First-principles data

Within LDA, AuSn8Sb in C222 (remark: doubtful: it includes the strain energy of another functional's geometry) is found to have a ΔEf of 0.0 eV atom⁻¹. ScInGa2O6 in R3 was studied in SevenNet-l3i5 (machine-learned potential), where its ΔEf equals -2.1 eV atom⁻¹. Ga2AlAs2Sb in Imm2 (-0.75% uniaxial strain along [100]) was studied in PET-OMAD-S (machine-learned potential), where its cell volume per atom equals 25 Å³/atom. Lu2TaNbO8 in C222 (at 3 GPa) was studied in HSE06@PBE, where its calculated min. direct gap equals 4.323 eV. Fe3Ge in Pm-3m was studied in LDA (remark: without LO-TO splitting), where its top zone-centre optical mode equals 296 cm-1. Ga2AlN3 in P3m1 was studied in GW (G0W0@PBE), where its calculated min. direct gap equals 3.630 eV. Experimentally, Ga2AlN3 (alloy, P63mc) has a band gap of 4.09 eV (film, photoluminescence peak). InAlP2 in Ima2 was studied in SevenNet-l3i5 (machine-learned potential), where its cell volume per atom equals 24 Å³/atom. Within PET-MAD-S 1.6 (machine-learned potential), ScZn2Te3F in P-6m2 is found to have a single-crystal elastic constant C44 of 9.10 GPa. Within SevenNet-0 (machine-learned potential), Hf2Zr3O10 in C2/m is found to have a ΔEf of -3.4 eV atom⁻¹. Within TPSS, Hf2ZrCr2N5 in R3m (+0.5% biaxial strain in the (0001) plane) is found to have a mean density of states in a window of roughly ±0.2 eV centred on EF of 0.249 states/eV per atom, an electron spin polarization in an energy window around EF of -35.22 % and a maximum local spin moment of 2.444 Bohr magnetons. Within RPBE, Zr3AlC2 MAX phase is found to have a mean density of states in a window of roughly ±0.4 eV centred on EF of 0.300 states/eV per atom. Within r2SCAN, Ni4SiGe3 in Pm (-0.8% biaxial strain in the (100) plane) is found to have a cell volume per atom of 13 Å³/atom.